AlVO4 (Pnc2, No. 30), neutral vanadium vacancy, periodic cell with 24 atoms by HSE06 -> theoretical widest DOS gap near the Fermi level E_F 1.826 eV, theoretical E_LUMO − E_HOMO 1.826 eV, net μ_spin per cell 5 μB, highest spin moment of any atom 0.829 μB
TlHgCl3 (Pnma, No. 62), (010) surface, 4.3 Å thick film by PBEsol -> theoretical energy gap 3.09 eV [observed: bulk TlHgCl3 (Pnma): band gap = 2.74 eV (single crystal, 292 K, optical absorption edge)]